Simulation summary

When Ge2SbGaTe5 in P3m1 is calculated with DFT (LDA) (remark: doubtful: it includes the strain energy of another functional's geometry), the formation energy is -0.10 eV per atom. We ran DFT (PBE) on CsSnF₃ in Pm3̄m (remark: doubtful: it includes the strain energy of another functional's geometry) and found that its formation energy is -2.43 eV per atom. We ran optB88-vdW on SbAlPAs in Pmn21 (remark: doubtful: it includes the strain energy of another functional's geometry) and found that its formation energy is -0.12 eV per atom. We ran AM05 on MgGeSi₂P₄ in I4̄ (remark: doubtful: it includes the strain energy of another functional's geometry) and found that its formation energy is -0.13 eV per atom. When ScGe₃B₃ in R3m is calculated with PET-OMat-S (machine-learned potential), the formation energy is 0.37 eV per atom. When In₂FeF₄ in I4/mmm is calculated with DFT (PBEsol), the formation energy is -1.63 eV per atom. We ran DFT (r2SCAN) on Li₂BiNbO₆ in R3̄ (remark: doubtful: it includes the strain energy of another functional's geometry) and found that its formation energy is -2.01 eV per atom. When GeHf3O8 in R3m is calculated with DFT (PBEsol), the formation energy is -2.90 eV per atom. When FeCoPt₂ in Pmmm is calculated with SevenNet-0 (machine-learned potential), the formation energy is -0.11 eV per atom. When AgTlTe in Pnma is calculated with PET-MAD-S 1.6 (machine-learned potential), the formation energy is -0.28 eV per atom. Measurements on it find a formation enthalpy of -63.59 kJ/mol (298 K, EMF). We ran SevenNet-0 (machine-learned potential) on In₃Al₂BP₆ in Cm and found that its formation energy is -0.23 eV per atom. We ran RPBE on ordered Zn₀.₅Cd₀.₅O in P4/mmm and found that its formation energy is -1.07 eV per atom.